At the MACE-MPA-0 (machine-learned potential) level, monoclinic Ni$_{3}$PdTe$_{8}$ (space group C2/m) (remark: without LO-TO splitting) shows a maximum zone-center phonon frequency (no LO-TO splitting) of 190 cm^-1.
At the SevenNet-0 (machine-learned potential) level, CdSc2HfO6 (space group P-6m2) (remark: without LO-TO splitting) shows a maximum zone-center phonon frequency (no LO-TO splitting) of 729 cm^-1.
At the SevenNet-0 (machine-learned potential) level, tetragonal MgHfO$_{3}$ (space group P4mm) (remark: without LO-TO splitting) shows a maximum zone-center phonon frequency (no LO-TO splitting) of 629 cm^-1.
At the r²SCAN+D3(BJ) level, monoclinic C$_{2}$H$_{6}$O$_{6}$ (space group P2$_{1}$/c) (remark: without LO-TO splitting) shows a maximum zone-center phonon frequency (no LO-TO splitting) of 3190 cm^-1. As measured, C2H6O6 (P21/c) has a highest zone-centre phonon of 3498 cm⁻¹ (295 K, polarized infrared reflectance).
At the PET-OMAD-S (machine-learned potential) level, tetragonal Pb$_{3}$HgS$_{4}$ (space group P4/mmm) (remark: without LO-TO splitting) shows a maximum zone-center phonon frequency (no LO-TO splitting) of 251 cm^-1.
At the MACE-MPA-0 (machine-learned potential) level, tetragonal NbMoGa$_{6}$ (space group P4/mmm) (remark: without LO-TO splitting) shows a maximum zone-center phonon frequency (no LO-TO splitting) of 230 cm^-1.
At the PET-OMat-S (machine-learned potential) level, trigonal Ti$_{3}$Co$_{4}$Ag (space group P3m1) (remark: without LO-TO splitting) shows a maximum zone-center phonon frequency (no LO-TO splitting) of 247 cm^-1.
At the EAM (force field) level, cubic TaFe$_{4}$Au (space group F-43m) (remark: without LO-TO splitting) shows a maximum zone-center phonon frequency (no LO-TO splitting) of 438 cm^-1.
At the PET-MAD-S 1.6 (machine-learned potential) level, rhombohedral Ga$_{2}$YB$_{2}$N$_{5}$ (space group R3m) (remark: without LO-TO splitting) shows a maximum zone-center phonon frequency (no LO-TO splitting) of 1179 cm^-1.
According to PET-MAD-S 1.6 (machine-learned potential), tetragonal TiZr$_{2}$Cu (space group P4mm) (remark: without LO-TO splitting) has a maximum zone-center phonon frequency (no LO-TO splitting) of 221 cm^-1.
According to MACE-MPA-0+D3(BJ) (machine-learned potential), Hf3ZrO8 (space group R-3m) (remark: without LO-TO splitting) has a maximum zone-center phonon frequency (no LO-TO splitting) of 661 cm^-1.
At the DFT (r2SCAN) level, monoclinic K$_{2}$TaNbO$_{6}$ (space group Cm) (remark: without LO-TO splitting) shows a maximum zone-center phonon frequency (no LO-TO splitting) of 836 cm^-1.
At the DFT (PBEsol) level, tetragonal Ni$_{9}$ZnAs$_{2}$ (space group P4/mmm) (remark: without LO-TO splitting) shows a maximum zone-center phonon frequency (no LO-TO splitting) of 292 cm^-1.
At the DFT (PBEsol) level, rhombohedral ordered Cd$_{0.5}$Zn$_{0.5}$Te (space group R3m) (remark: without LO-TO splitting) shows a maximum zone-center phonon frequency (no LO-TO splitting) of 177 cm^-1.
At the DFT (PBEsol) level, Au2ZnIn3 (space group Pn-3m) (remark: without LO-TO splitting) shows a maximum zone-center phonon frequency (no LO-TO splitting) of 170 cm^-1.
At the DFT (PBEsol) level, hexagonal CoNi$_{2}$InSb (space group P-6m2) (remark: without LO-TO splitting) shows a maximum zone-center phonon frequency (no LO-TO splitting) of 303 cm^-1.